DFT results

Compound & Space group & System & Method & Remark & Result & expt. \\
\hline
GaO & Imm2, #44 & under uniaxial strain of +0.5% in the [010] direction & r²SCAN & - & volume 15 Å³/atom & - \\
Cd2HgZnSe4 & Cm & - & LDA & doubtful: it includes the strain energy of another functional's geometry & formation energy -0.4 eV/atom & - \\
Bi2SnZn & I-42d, #122 & - & GGA-PBEsol & - & volume 34 Å³/atom & - \\
Zn2PdTa2Zr & I4mm, #107 & - & vdW-DF2 & - & volume 18 Å³/atom & - \\
SnCl3 & C2/m, #12 & at 2 GPa & r2SCAN+D3(BJ) & doubtful: the cells may differ in a second way, such as a distortion that only some of them made, so their differences needn't come from the stated change & lowest optical phonon at the zone centre (negative if imaginary) 29.29 cm⁻¹ & - \\
Al2GaZnCd & I4mm, #107 & - & PET-OMAD-S (machine-learned potential) & - & shear modulus (Hill average) 13.03 GPa; Young's modulus (Hill average) 36.60 GPa; elastic constant C11 81.46 GPa; elastic constant C12 61.85 GPa; elastic constant C13 43.34 GPa; elastic constant C33 120.0 GPa & - \\
ordered AuBr1.5Cl0.5 & Pm, #6 & at 4 GPa & HSE06+D3(BJ) & doubtful: the run may have ended in a false, metastable or unconverged electronic or spin state & theoretical band gap 0.0 eV & - \\
Sc3AlN4 & Pm-3m & at 8 GPa & GGA-PBEsol & - & volume 10 Å³/atom & - \\
GeSi3C3Sn & Cm & +1% biaxial strain in the (010) plane & PBEsol on HSE06 bands + spin-orbit coupling & doubtful & hole mobility at 300 K (normal to the strained plane) 46.24 cm²/(V s) & - \\
Ag2BaSiSe4 & I-42m, #121 & +1.5% (001) biaxial strain & PET-OMAD-S (machine-learned potential) & - & energy relative to the unstrained cell 2.681 meV/atom; mean in-plane stress, positive in tension 1.157 GPa & - \\
Sc5AlN6 & Pmmm & - & LDA & doubtful: it includes the strain energy of another functional's geometry & formation energy -2.2 eV/atom & - \\
AlN & Fm-3m, #225 & -0.5% (111) biaxial strain & GGA-PBEsol & - & volume 8 Å³/atom & unstrained AlN (P63mc): volume = 10.43 Å³/atom (diffraction) \\